Calculated properties

YPt2Si (Pnma) was studied in r2SCAN, where its volume equals 17 Å³ per atom.
Ni₄Sr₃As₄ (Immm) was studied in r2SCAN, where its volume equals 19 Å³ per atom.
Ni₃Tl₂F₈ (R3̄m) was studied in r2SCAN+U, where its volume equals 16 Å³ per atom.
La₂Te (I4/mmm) was studied in r2SCAN+rVV10, where its volume equals 32 Å³ per atom.
Within r2SCAN, Ta₂Ge (I4/mcm) (NM calculation) is found to have a volume of 17 Å³ per atom.
Within r2SCAN, AgMgInSe3 (Cm) is found to have a volume of 28 Å³ per atom.
WLuO₄ (P1̄) was studied in r2SCAN+U+rVV10, where its volume equals 12 Å³ per atom.
half-Heusler PtMgSb was studied in r2SCAN, where its volume equals 21 Å³ per atom.
Within r2SCANh, Mg₂GeSiN₄ (Pmn2₁) is found to have a volume of 11 Å³ per atom.
Within r2SCAN, kesterite SnBeCu₂Se₄ is found to have a volume of 22 Å³ per atom.
PdLu₂Si₃ (Pmm2) was studied in r2SCAN, where its volume equals 18 Å³ per atom.
Within r2SCAN+U, Co₃BiLi₂O₈ (P4₃32) (NM calculation) is found to have a volume of 10 Å³ per atom.
SrSn3Se4 (Pm) was studied in HSEsol, where its volume equals 27 Å³ per atom.
ThCu2As2 (Pnma) was studied in r2SCAN, where its volume equals 19 Å³ per atom.
Within r2SCAN, Nd2SnI2 (R-3m) is found to have a volume of 39 Å³ per atom.
Au₄Rb₃ (Cmcm) was studied in r2SCAN+rVV10, where its volume equals 30 Å³ per atom.
Within r2SCAN, Zn₂Au₄Y₃ (Amm2) is found to have a volume of 21 Å³ per atom.
GaNdBaO₄ (I4mm) was studied in r2SCAN, where its volume equals 14 Å³ per atom. In the lab, GaNdBaO4 (P212121) shows a volume of 14.85 Å³/atom (diffraction).
Within HSE06, Ga2GeSe (I-42d) is found to have a volume of 24 Å³ per atom.
BaZr2O5 (Pnma) was studied in r2SCANh, where its volume equals 16 Å³ per atom.
Within r2SCAN+rVV10, ScIn3O6 (R3) is found to have a volume of 12 Å³ per atom.
Pt₂Te₂Se (R3̄m) was studied in r2SCAN, where its volume equals 24 Å³ per atom.
Zn₃Te₂Se (Cc) was studied in r2SCAN, where its volume equals 27 Å³ per atom.
Within r2SCAN, Nd3Rh3Si (Cmcm) is found to have a volume of 22 Å³ per atom.